orthorhombic Ge2Si2VW (Cmmm), (0 1 0) facet, d_slab = 4.0 Å by PBE -> surface energy per unit area 1.70 J/m2
NaCl-type tin monotelluride, neutral tellurium-on-tin antisite (Te_Sn), in the tin-rich limit, using a cell of 32 atoms by r2SCAN (remark: doubtful) -> E_f 1.42 eV
trigonal AlGa3In2Sb6 (P31m) by PBEsol -> bulk modulus K 48 GPa
orthorhombic CdHgSe3Zn (Imm2), neutral vacancy on the mercury sublattice (V_Hg), supercell of 30 atoms by PBEsol (remark: doubtful: the moment doesn't fit the electron count, so bands are partly filled on this k-mesh) -> net spin magnetization integrated over the cell 1.166 μB, highest spin magnetic moment among all atomic sites 0.106 μB
tetragonal titanium diantimonide (TiSb2) (I4/mcm), substitutional zirconium impurity at the titanium site (Zr_Ti), site fraction 1/8 by r2SCAN -> a-axis lattice constant 6.722 angstrom, unit-cell edge length c 5.861 angstrom, mean distance between the dopant and its 10 nearest neighbours 2.990 angstrom, relative change in volume per atom 1.680 %
tetragonal MoO8Pb2W (I-4) by PBEsol -> polycrystalline longitudinal sound velocity 3.766 km s⁻¹, speed of sound (shear waves, polycrystal) 1.839 km s⁻¹, Debye temperature Θ_D from the average sound velocity 250.7 K
trigonal ordered Sn0.5Ge0.5 (P3m1) by revPBE+D3(BJ) -> N(E) within ~0.4 eV of E_F 0.121 states/eV per atom
monoclinic GeN2OSi (Cm), neutral krypton interstitial (Kr_i), 30-atom supercell, -2.25% in-plane biaxial strain, (100)-oriented in the ordered crystal's frame by HSE06@PBE -> calculated maximum bandgap in the neighbourhood of the Fermi energy 5.223 eV, calculated energy separation between the highest filled and lowest empty states 5.223 eV
KLaHf2O6 (I-42m), Sc substituting for La, 1 in 4 by HSE06 -> calculated maximum bandgap in the neighbourhood of the Fermi energy 5.485 eV, calculated energy separation between the highest filled and lowest empty states 5.485 eV
trigonal SSeSn (P3m1), 2D sheet, 5 ML by PBE+D3(BJ) (remark: doubtful) -> ionisation energy 6.22 eV
monoclinic AsLi6O8P (Pm) by r2SCAN -> bulk modulus K 74 GPa
MoSeTe (P-3m1), sheet, 4 layers by r²SCAN+D3(BJ) -> CBM depth below vacuum 4.47 eV
1T-palladium ditelluride, neutral boron interstitial (B_i), supercell of 27 atoms by PBEsol -> largest displacement magnitude among host-lattice atoms 1.621 angstrom
B27 titanium monosilicide, neutral boron interstitial (B_i), in the silicon-rich limit, using a cell of 32 atoms by SevenNet-0 (machine-learned potential) -> E_f 0.02 eV
cubic AsLi4P3Zn4 (P-43m) by PBE -> polycrystalline longitudinal sound velocity 5.681 km s⁻¹, speed of sound (shear waves, polycrystal) 3.519 km s⁻¹, Debye temperature Θ_D from the average sound velocity 455.6 K
1T-platinum(IV) selenide, neutral lithium interstitial (Li_i), biaxially strained by +2.4% in the (0001) plane, supercell of 27 atoms, selenium-rich by rev-vdW-DF2 -> E_f -0.98 eV
triclinic HfNb3O12Sr4 (P-1) by PBEsol -> average distance between Nb and its 6 nearest neighbours 2.021 angstrom
trigonal Au2CuSn3 (P-3m1), (10-10) facet, d_slab = 7.4 Å by r2SCAN -> N(E) within ~0.2 eV of E_F 0.529 states/eV per atom
cubic C4HfTa3 (Pm-3m), substitutional phosphorus impurity at the carbon site (P_C) (next to 2 Hf and 4 Ta), site fraction 1/16 by PBE -> N(E) within ~0.4 eV of E_F 0.317 states/eV per atom
rhombohedral CrGeTe3 (R-3), 2D sheet, 2 ML by PBE+D3(BJ) -> avg. NN distance r_NN 2.591 angstrom, geometric thickness (center to center of the outermost atoms) 10.10 angstrom, average layer spacing d_avg 6.661 angstrom
CdHg4ZnSe6 (Cm), (010) surface, 12.8 Å film by PBEsol -> avg. NN distance r_NN 2.540 angstrom, slab thickness d between the centres of the outermost atoms 11.21 angstrom, shortest interatomic distance d_min 2.416 angstrom
4H hexagonal metallic silver, (0001) facet, d_slab = 11.7 Å by PW91 -> N(E) within ~0.2 eV of E_F 0.290 states/eV per atom
YCI (C2/m) by PBE+D3(BJ) -> cell volume per atom 24.0 Å^3/atom; vs lab value: volume = 24.03 Å³/atom (diffraction)
monoclinic MgPb (C2/m), (1 0 0) facet, d_slab = 5.5 Å by vdW-DF2 (remark: doubtful: it includes the strain energy of another functional's geometry) -> surface energy per unit area 0.26 J/m2
orthorhombic CoGeMgO4 (Imma), substitutional aluminum impurity at the germanium site (Al_Ge), site fraction 1/4 by PBEsol -> a-axis lattice constant 5.842 angstrom, length of lattice vector b 5.855 angstrom, unit-cell edge length c 8.294 angstrom, mean distance between the dopant and its 6 nearest neighbours 1.937 angstrom, relative change in volume per atom -1.396 %
B2NP (R3m), (11-20) surface, 8.7 Å film by PBEsol (remark: doubtful: it includes the strain energy of another functional's geometry) -> surface energy per unit area 0.65 J/m2
LiNa3O2 (Ibam) by MACE-MPA-0 (machine-learned potential) -> Debye temperature Θ_D from the average sound velocity 286.0 K
rhombohedral ordered Sn0.25Si0.25Ge0.5 (R3m), neutral germanium-on-silicon antisite (Ge_Si), supercell of 28 atoms by r2SCAN -> N(E) within ~0.4 eV of E_F 0.050 states/eV per atom
tetragonal lanthanum carbide (I4/mmm), (0 0 1) facet, d_slab = 9.8 Å by LDA -> vacuum work function 4.34 eV
rhombohedral Hf2Se6Ti (R-3) by PET-OMat-S (machine-learned potential) (remark: doubtful: it includes the strain energy of another functional's geometry) -> E_f -1.23 eV atom⁻¹
triclinic AlGaIn6P8 (P1) by PET-MAD-S 1.6 (machine-learned potential) -> G_H 34.11 GPa, E_Hill 87.62 GPa, Γ-point frequency of the computational cell's topmost phonon branch 392.3 1/cm, In3GaP4–In3AlP4 mixing energy (Cm endmembers as reference) 0.130 meV/atom, VRH Poisson's ratio 0.284, estimated Vickers hardness (empirical correlation) 5.150 GPa
MgCu2 (R-3m), Au substituting for Mg, under -1.5% of biaxial strain in the (111) plane, 1 in 8 by PBEsol -> a-axis lattice constant 4.835 angstrom, unit-cell edge length c 12.11 angstrom, mean distance between the dopant and its 16 nearest neighbours 2.871 angstrom, relative change in volume per atom -0.463 %